Computed values

formula, space group, case, functional, net moment [μB/atom], lab value
FeCoNi intermetallic, Imm2, +1% uniaxial strain along [010], GGA-PBEsol, 1.59, "unstrained Fe0.3333Co0.3333Ni0.3333 (alloy, Fm-3m): saturation moment per atom = 1.7 μB (5 K, SQUID magnetometry)"
barium strontium manganese fluoride (BaSrMn3F10), C2/m, -, PBE+U, 0.00, -
FeCaOS, Cmc21, -1.5% biaxial strain in the (001) plane, HSE, 0.00, -
EuY2Se4, Pnma, -, PBE+U, 1.00, -
KNaMnSb, P21/m, -, GGA-PBE, 0.00, -
SnCu3CdSiO8, R3m, -3% biaxial strain in the (0001) plane, GGA-PBE, 0.21, -
praseodymium oxide chloride (PrOCl), P4/nmm, +3% biaxial strain in the (001) plane, r²SCAN, 0.67, -
rhombohedral BiFeO3, R3c, -2% uniaxial strain along [0001], GGA-PBEsol, 0.00, "BiFeO3 (perovskite): saturation moment per atom = 0.01 μB (in a saturating field, 5 K, weak ferromagnetism of canted antiferromagnet, epitaxial film, SQUID magnetometry)"
calcium nickel oxide (Ca3Ni2O5), Cm, -, PBE+U, 0.31, -
titanium vanadium oxide (TiVO4), Cmmm, +1% biaxial strain in the (001) plane, GGA-PBE, 0.17, -
tantalum vanadium sulfide (TaVS5), Pmm2, -, LDA, 0.05, -
MnTlF5, Pnma, -, PBE+U, 0.00, -